{"formula": "UNaKBr6", "sg": "P-31c", "xc": "r²SCAN+U", "formation energy [eV per atom]": -1.77}
{"formula": "Au2Ca3Sr", "sg": "Pmc2_1", "xc": "DFT-r2SCAN", "formation energy [eV per atom]": -0.62}
{"formula": "Au2KCs3H6", "sg": "P-3m1", "xc": "r²SCAN+rVV10", "formation energy [eV per atom]": -0.26}
{"formula": "Al2Au3Zr", "sg": "P6_3/mmc", "xc": "DFT-r2SCAN", "formation energy [eV per atom]": -0.52}
{"formula": "GaNb5Si2", "sg": "I4/mcm", "xc": "DFT-r2SCAN", "formation energy [eV per atom]": -0.59}
{"formula": "Pt14PdFe", "sg": "Amm2", "xc": "DFT-r2SCAN", "formation energy [eV per atom]": -0.05}
{"formula": "AgPdLa6", "sg": "I4/mmm", "xc": "DFT-r2SCAN", "formation energy [eV per atom]": -0.25}
{"formula": "TiInRb2I6", "sg": "P-1", "xc": "r²SCAN+U+rVV10", "formation energy [eV per atom]": -1.14}
{"formula": "Co9MnWV", "sg": "R3m", "xc": "DFT-r2SCAN", "formation energy [eV per atom]": 0.08}
{"formula": "Bi2AgCeLi2", "sg": "P-3m1", "xc": "DFT-r2SCAN", "formation energy [eV per atom]": -0.66}
{"formula": "BaScTe2F", "sg": "P4/mmm", "xc": "r²SCAN+rVV10", "formation energy [eV per atom]": -2.43}
{"formula": "CuAsSe", "sg": "P-3m1", "xc": "DFT-r2SCAN", "formation energy [eV per atom]": -0.11}
{"formula": "Rh4Ni3Fe2", "sg": "C2/m", "xc": "DFT-r2SCAN", "formation energy [eV per atom]": -0.04}
{"formula": "PrSi2", "sg": "I41/amd", "lab value": "PrSi2 (phase not stated): formation enthalpy = -0.6374 eV/atom", "xc": "DFT-r2SCAN", "formation energy [eV per atom]": -0.64}
{"formula": "Ni4CaP3", "sg": "P4/mmm", "xc": "DFT-r2SCAN", "formation energy [eV per atom]": -0.76}
{"formula": "Sn2CuMg3Y3", "sg": "P-62m", "xc": "DFT-r2SCAN", "formation energy [eV per atom]": -0.57}
{"formula": "TiYB4", "sg": "P6/mmm", "xc": "DFT-r2SCAN", "formation energy [eV per atom]": -0.84}
{"formula": "Ga4LaSr", "sg": "P6/mmm", "xc": "DFT-r2SCAN", "formation energy [eV per atom]": -0.72}
{"formula": "Y2HfPt4Ga3", "sg": "P-4m2", "xc": "DFT-r2SCAN", "formation energy [eV per atom]": -1.06}
{"formula": "NiSi", "sg": "C2/m", "lab value": "NiSi (Pnma): formation enthalpy = -89.6 kJ/mol (298 K)", "xc": "DFT-r2SCAN", "formation energy [eV per atom]": -0.40}
{"formula": "IrCuS2", "sg": "C2/m", "xc": "DFT-r2SCAN", "formation energy [eV per atom]": -0.35}
{"formula": "AgZn", "sg": "Cm", "lab value": "AgZn (Pm-3m): formation enthalpy = -13 kJ/mol", "xc": "DFT-r2SCAN", "formation energy [eV per atom]": -0.04}
{"formula": "Y2Co2SnC", "sg": "Immm", "xc": "DFT-r2SCAN", "formation energy [eV per atom]": -0.39}
{"formula": "PtNi4Co", "sg": "Imma", "xc": "DFT-r2SCAN", "formation energy [eV per atom]": 0.04}